Crystal & Space group & Case & Theory & Result & experimental value \\
\hline
hexagonal Zr$_5$Pt$_3$B & No. 193 & - & r2SCAN & calculated electronic band gap 0.00 eV & - \\
triclinic La$_4$Fe$_3$O$_{12}$ & No. 2 & - & r2SCAN & max. atomic moment 3.69 μB; magnetization 0.20 T; energy gain of the FM state over the most stable alternative spin configuration -62 meV per magnetic atom & - \\
tetragonal TlNi$_2$Se$_2$ & No. 139 & no spin & r2SCAN+rVV10 & average volume per atom 19.5 A^3/atom & TlNi2Se2 (I4/mmm): volume = 20.04 Å³/atom (diffraction) \\
orthorhombic MgFeCl$_4$ & No. 43 & - & r2SCAN+U & formation enthalpy -1.65 eV per atom & - \\
NaCl-type LaSe & - & (100) facet & PBE & surface formation energy 0.46 J/m² & - \\
rhombohedral ScTa$_2$C$_2$ & No. 166 & - & r2SCAN & mass density 10.70 g cm⁻³; energy relative to competing phases 2 meV per atom; cohesion energy 7.78 eV per atom; DOS at the Fermi level 0.33 per eV per atom & - \\
vacancy-ordered double perovskite Rb$_2$TeI$_6$ & No. 128 & - & PBE & magnetic moment per atom 0.00 Bohr magnetons per atom & - \\
cubic MnO & No. 220 & - & r2SCAN+U & max. atomic moment 4.00 μB; magnetization 0.00 T; energy gain of the FM state over the most stable alternative spin configuration -180.5 meV per magnetic atom & MnO (Fm-3m): ordered moment = 5 μB (for Mn, neutron diffraction) \\
La2Ni2I & P2/m & - & r2SCAN & mass density 6.54 g cm⁻³; energy relative to competing phases 74 meV per atom; cohesion energy 4.39 eV per atom; DOS at the Fermi level 0.60 per eV per atom & - \\
orthorhombic LiNiWCl$_6$ & No. 17 & - & r2SCAN+U+rVV10 & mass density 3.83 g cm⁻³ & - \\
MnO2 & Fd-3m & - & BEEF-vdW & max. atomic moment 2.47 μB; magnetization 0.00 T; energy gain of the FM state over the most stable alternative spin configuration -17 meV per magnetic atom & MnO2 (rutile, P42/mnm): ordered moment = 2.34 μB (for Mn, neutron scattering) \\
rhombohedral GdInCl$_6$ & No. 148 & - & r2SCAN & calculated electronic band gap 3.59 eV & - \\
CsPbBr2Cl & Pnma & - & r2SCAN+rVV10 & calculated lowest direct bandgap 2.44 eV & CsPbBr2Cl (alloy, Pnma): band gap = 2.59 eV \\
BaMgI4 & I41/a & - & r2SCAN+rVV10 & average volume per atom 41.9 A^3/atom & - \\
tetragonal Li$_5$OI$_3$ & No. 83 & - & PBE & calculated lowest direct bandgap 2.40 eV & - \\
triclinic AgPdF$_6$ & No. 2 & - & r2SCAN & magnetic moment per atom 0.12 Bohr magnetons per atom & - \\
monoclinic ordered MnBr$_{0.5}$Cl$_{1.5}$ & No. 4 & - & r2SCAN+U & max. atomic moment 4.49 μB; magnetization 0.00 T; energy gain of the FM state over the most stable alternative spin configuration -27 meV per magnetic atom & - \\
orthorhombic ordered Na$_{0.5}$Li$_{0.5}$MnCl$_3$ & No. 18 & - & r2SCAN & magnetic moment per atom 0.00 Bohr magnetons per atom & - \\
monoclinic Sc$_5$Ga$_3$ & No. 12 & - & r2SCAN & calculated electronic band gap 0.00 eV & - \\
BaCuO2I & Cmcm & - & HSE06 & calculated electronic band gap 1.46 eV & - \\
monoclinic Li$_5$Fe$_2$O$_7$ & No. 9 & - & r2SCAN+U & average volume per atom 10.6 A^3/atom & - \\
MnBO3 & C2/c & - & r2SCAN+U & B$_0$ 162 GPa & - \\
monoclinic MgFe$_2$As$_2$ & No. 13 & - & r2SCAN & mass density 5.34 g cm⁻³; energy relative to competing phases 78 meV per atom; cohesion energy 3.60 eV per atom; DOS at the Fermi level 0.29 per eV per atom & - \\
cubic SmIr & No. 221 & - & PBE & mass density 13.24 g cm⁻³; energy relative to competing phases 80 meV per atom; DOS at the Fermi level 0.49 per eV per atom & - \\